With r2SCAN, we obtain for hexagonal Co3Ni (P63/mmc, hexagonal) a magnetic moment of 1.51 Bohr magnetons per atom.

With r2SCAN+rVV10, we obtain for Cs2CoSe2 (Ibam) a magnetic moment of 0.00 Bohr magnetons per atom.

Calculations on tetragonal VCo8 (I4/mmm, tetragonal) with r2SCAN yield a magnetic moment of 1.30 Bohr magnetons per atom.

Calculations on hexagonal Zr3Co2In3 (P-62m, hexagonal) with r2SCAN yield a magnetic moment of 0.00 Bohr magnetons per atom.

With r2SCAN, we obtain for monoclinic NiIr (C2/m, monoclinic) a magnetic moment of 0.00 Bohr magnetons per atom.

With r2SCAN+U, we obtain for monoclinic BaCaVO(PO4)2 (P21/c, monoclinic) a magnetic moment of 0.07 Bohr magnetons per atom.

With r2SCAN, we obtain for AgMnPuO6 (P-31c) a magnetic moment of 0.44 Bohr magnetons per atom.

Calculations on triclinic LiMn2O2(SO4)2 (P1, triclinic) with r2SCAN+U yield a magnetic moment of 0.00 Bohr magnetons per atom.

Calculations on orthorhombic CsAgNpCl6 (Imma, orthorhombic) with r2SCAN+U yield a magnetic moment of 0.33 Bohr magnetons per atom.

With r2SCAN, we obtain for orthorhombic Fe2Co (Cmcm, orthorhombic) a magnetic moment of 2.46 Bohr magnetons per atom.

Calculations on tetragonal LaCoPO (lanthanum cobalt oxyphosphide) (P4/nmm, tetragonal) with r2SCAN yield a magnetic moment of 0.14 Bohr magnetons per atom. In the lab, it shows a net moment of 0.0825 μB/atom (at 2 K, from Arrott plots of the magnetisation, on a powder).

Calculations on triclinic AlW3O8 (P-1, triclinic) with r2SCAN+U yield a magnetic moment of 0.00 Bohr magnetons per atom.

With r2SCAN+U, we obtain for triclinic MgNb4VO12 (P1, triclinic) a magnetic moment of 0.00 Bohr magnetons per atom.

Calculations on tetragonal FeNi9Zn2 (P4/mmm, tetragonal) with r2SCAN yield a magnetic moment of 0.66 Bohr magnetons per atom.

Calculations on monoclinic Cr3N2 (C2/m, monoclinic) with r2SCAN yield a magnetic moment of 0.00 Bohr magnetons per atom.

Calculations on tetragonal Fr2AmBr4 (I4/mmm, tetragonal) with r2SCAN+rVV10 yield a magnetic moment of 1.00 Bohr magnetons per atom.

Calculations on monoclinic In3CrO6 (P21/c, monoclinic) with r2SCAN+U yield a magnetic moment of 0.00 Bohr magnetons per atom.

With r2SCAN+U+rVV10, we obtain for K2VCl4F2 (C2/m) a magnetic moment of 0.00 Bohr magnetons per atom.

With r2SCAN, we obtain for tetragonal Ba3Sr4Ag (P4/mmm, tetragonal) a magnetic moment of 0.00 Bohr magnetons per atom.

Calculations on monoclinic SrNi2V2O8·2H2O (C2/m, monoclinic) with r2SCAN+U yield a magnetic moment of 0.00 Bohr magnetons per atom.

Calculations on orthorhombic Ba2FeSe3 (Pnma, orthorhombic) with r2SCAN+rVV10 yield a magnetic moment of 0.00 Bohr magnetons per atom.

With r2SCAN, we obtain for monoclinic Ca2YbNbO6 (Pc, monoclinic) a magnetic moment of 0.10 Bohr magnetons per atom.

Calculations on rhombohedral RbLi6NpO6 (R-3m, rhombohedral) with r2SCAN yield a magnetic moment of 0.14 Bohr magnetons per atom.

With r2SCAN, we obtain for monoclinic Li2YPuS4 (P2/m, monoclinic) a magnetic moment of 0.62 Bohr magnetons per atom.